When Al5AsP4 [Imm2] (uniaxial [100] strain of -2%) is calculated with r²SCAN, the hole mass (harmonic mean over directions) is 0.428 m_e, the energy relative to the unstrained cell is 3.681 meV/atom and the uniaxial stress, positive in tension is -2.765 GPa. We ran GGA-PBEsol on tetragonal rutile O2V ((001) plane strained biaxially by +2.4%, remaining dimensions unchanged) and found that its density of states within about 0.2 eV of the Fermi level is 0.550 states/eV per atom, its spin polarisation near the Fermi level is 85.33 %, its largest spin moment on one atom is 1.027 μB and its mean in-plane stress, positive in tension is 11.66 GPa. We ran rev-vdW-DF2 on Ge4SSe3 [Pmm2] (6 GPa) and found that its lattice constant a is 3.868 Å, its lattice constant b is 3.857 Å, its lattice constant c is 10.57 Å, its density is 5.889 g/cm³, its mean distance to the nearest neighbour is 2.494 Å and its shortest distance from Ge to its first shell of neighbours is 2.381 Å. When lonsdaleite (C) [P6_3/mmc] (-1.5% equibiaxial strain in (10-10)) is calculated with non-SCC DFTB (tight binding), the energy relative to the unstrained cell is 11.27 meV/atom and the mean in-plane stress, positive in tension is -21.89 GPa. We ran GGA-PBEsol on NiTe2Zn [P-3m1] and found that its density is 7.840 g/cm³, its mean distance to the nearest neighbour is 2.657 Å, its lattice constant a is 4.219 Å, its lattice constant c is 5.210 Å and its mean distance from the Zn site to its 8 nearest neighbours is 2.767 Å. When a sheet of ZrPtSe4 is calculated with HSE, the computed smallest direct gap is 1.115 eV. When PW [P-6m2] is calculated with GGA-PBEsol (remark: without LO-TO splitting), the top optical phonon is 406 cm-1. We ran r²SCAN on Ti2SiGe3 [Cm] and found that its density of states within about 0.2 eV of the Fermi level is 0.514 states/eV per atom. When GeHf3O8 [Amm2] is calculated with GGA-PBEsol, the volume is 11 Å³/atom. We ran GGA-PBEsol on In8N5As3 [Pm] and found that its computed band gap is 0.0 eV. When Ag2O2Pb [C2/c] (+3% equibiaxial strain in (001)) is calculated with GGA-PBE, the volume is 19 Å³/atom. In the lab, unstrained Ag2O2Pb (C2/c) shows a volume of 17.34 Å³/atom (diffraction). When Cu2LiRbTe2 [P-3m1] is calculated with GGA-PBE (remark: without LO-TO splitting), the top optical phonon is 264 cm-1.